Calculated properties

Ca2Fe2Ge2N in C2/m, monoclinic
functional: MACE-MPA-0 (machine-learned potential)
mean atomic volume: 16.6 Å³ per atom

Sr6TaO8 in Fm-3m
functional: SOGGA
ΔEf: -2.77 eV/atom

TaMoN2 in P-3m1, trigonal
functional: LAK
theoretical Eg: 0.00 eV

Co3Cu3Sn2 in Pmmm, orthorhombic, +2% uniaxial strain parallel to [010]
functional: vdW-DF-cx
total magnetic moment per atom: 0.21 Bohr magnetons per atom

KBa2BiO5 in Immm, -1.5% biaxial strain in the (010) plane
functional: GGA-PBEsol
mean atomic volume: 18.2 Å³ per atom

C14H10Cl4FeO2S7 in P-1, triclinic
functional: r2SCAN+D3(BJ)
total magnetic moment per atom: 0.13 Bohr magnetons per atom

Na2MnTeO6 in R3, rhombohedral, ferromagnetic
functional: TM
remark: doubtful
average electron effective mass: 1.13 m₀

BaZrAs2 in P63/mmc, -0.5% biaxial strain in the (10-10) plane
functional: HSE06
DOS near EF (about ±0.2 eV): 0.099 states/eV per atom

Mg2CdZnO4 in P3m1, trigonal, under biaxial strain of +2.4% in the (0001) plane
functional: vdW-DF-cx
mean atomic volume: 13.4 Å³ per atom

MoSn2O6 in P42/mnm, tetragonal
functional: PBEsol+DMFT
theoretical Eg: 0.32 eV

Li4Sr4Bi3Sb in I4mm, tetragonal, +0.75% uniaxial strain parallel to [100]
functional: evGW0@r2SCAN
theoretical lowest direct bandgap: 1.396 eV

Na2TaNbO6 in Imm2, orthorhombic
functional: GGA-PBEsol
average electron effective mass: 0.43 m₀

AlGaTe2 in Cm, +3% biaxial strain in the (001) plane
functional: DD-r2SCANH
theoretical Eg: 1.44 eV

ruthenium monosilicide in P63/mmc, hexagonal
functional: LDA
DOS near EF (about ±0.2 eV): 0.552 states/eV per atom

Cu2CdGeS3Se in Cm
functional: PET-OMat-S (machine-learned potential)
minimum optical phonon frequency ω_min at the Γ point (imaginary modes negative): 50.78 cm⁻¹

MoTiSe3Te in Cm, monoclinic
functional: r2SCAN-L
DOS near EF (about ±0.2 eV): 0.675 states/eV per atom

Mn5Ga2Ge in I-4m2, +2% biaxial strain in the (001) plane, other dimensions held
functional: r²SCAN
remark: not the ground state
total magnetic moment per atom: 0.00 Bohr magnetons per atom

zircon-type scandium vanadate in I41/amd, tetragonal
functional: r²SCAN
theoretical Eg: 2.99 eV
measured: optical gap 3.49 eV (77 K, lowest band of the luminescence excitation spectrum)

C3H5AuClN in P21/m, monoclinic
functional: PET-OMAD-S+D3(BJ) (machine-learned potential)
ΔEf: -0.08 eV/atom

La2Pd4GaAl3 in P-4m2, tetragonal, -1.2% uniaxial strain parallel to [001]
functional: vdW-DF
theoretical Eg: 0.00 eV

Co4CuPt3 in Cm
functional: PBEsol+DMFT
theoretical Eg: 0.00 eV

InSbTe4 in P-1, triclinic
functional: BEEF-vdW
DOS near EF (about ±0.4 eV): 0.578 states/eV per atom

MnRhTe in F-43m, cubic
functional: SOGGA
minimum optical phonon frequency ω_min at the Γ point (imaginary modes negative): 175.3 cm⁻¹

YMnRh2 in Pmmm
functional: PBEsol+DMFT
maximum long-time d-shell magnetic moment in the paramagnetic phase: 4.011 μB
max. instantaneous d moment: 4.104 μB